Simulation summary

In experiments on bulk VSi2 (P6222), the band gap is 0 eV (a metal, no gap). Within DFT (PBEsol), the (0001) surface of C40 vanadium disilicide [P6422] (thickness t = 12.6 Å) is found to have a computed band-gap energy of 0.00 eV. The (0 1 0) surface of CaSn [Cmcm] (thickness t = 22.6 Å) was studied in DFT-LDA, where its computed band-gap energy equals 0.00 eV. Within r2SCAN meta-GGA, a two-dimensional (2D) nanosheet of Sb2SnTe4 [R-3m] (layer number N = 1) is found to have a computed band-gap energy of 0.82 eV. Within DFT-LDA, a two-dimensional (2D) nanosheet of Br2CdCl2Zn [Cm] (2 monolayers) is found to have a computed band-gap energy of 3.20 eV. The (10-10) surface of HfNbAlC [P-3m1] (5.5 Å film) was studied in r2SCAN meta-GGA, where its computed band-gap energy equals 0.00 eV. Experimentally, Ba0.5Sr0.5TiO3 (alloy, Pm-3m) has an optical gap of 3.05 eV (film, spin-coated at 5500 rpm on Si, annealed at 850 C, Tauc plot from reflectance). Within B3LYP, BaSrTi2O6 [Fm-3m] is found to have a computed band-gap energy of 3.57 eV. Within DFT-LDA, CdCl4Mg [C2/m] is found to have a computed band-gap energy of 3.60 eV. In experiments on bulk Fe (Im-3m), the band gap is 0 eV (a metal, no gap). Within DFT (PBE), the (0 0 1) surface of bcc elemental iron (thickness t = 11.3 Å) is found to have a computed band-gap energy of 0.00 eV.